DFT results

1. NaLiSe in #129: HSE energy of formation -1.30 eV per atom
2. Ti6Al2C in #225: r²SCAN energy of formation -0.48 eV per atom
3. In3Al2P2Sb3 in #160: GGA-PBEsol lowest optical phonon at the zone centre (negative if imaginary) 28.64 cm⁻¹
4. MoRu2Si in #123: PET-OMAD-S (machine-learned potential) (remark: without LO-TO splitting) top optical phonon 363 cm⁻¹
5. BeAg2GeS4 in I-42m: LDA bulk modulus 82 GPa
6. GaAl4N5 in #160, pressure: 2 GPa: HSE calculated smallest direct gap 4.627 eV
7. TiNbC in Cm: r2SCAN+SOC (remark: doubtful: the cell and its end members may not have kept one structure) energy of mixing from Nb2C and Ti2C in the P-3m1 structure -1.655 meV/atom
8. Ga4TeS3 in #156, under biaxial strain of -2.25% in the (0001) plane: rVV10 lowest optical phonon at the zone centre (negative if imaginary) 19.68 cm⁻¹
9. Ga3AlN2P2 in #156: MN15-L calculated band gap 0.00 eV
10. BaNi2As2 in C2/m: GGA-PBEsol density of states within about 0.2 eV of the Fermi level 0.643 states/eV per atom, Drude plasma energy (mean over directions) 4.036 eV, resistivity times mean free path, ρλ (mean over directions) 13.57 10⁻¹⁶ Ω m² [measured: BaNi2As2 (I4/mmm): plasma energy = 4.67 eV (single crystal, in the basal plane, 300 K, reflectance)]
11. CaMgVI6 in #149: rVV10 volume 35.7 Å³ per atom
12. Al4CN2O in I-42m, at 6 GPa: HSE calculated band gap 3.05 eV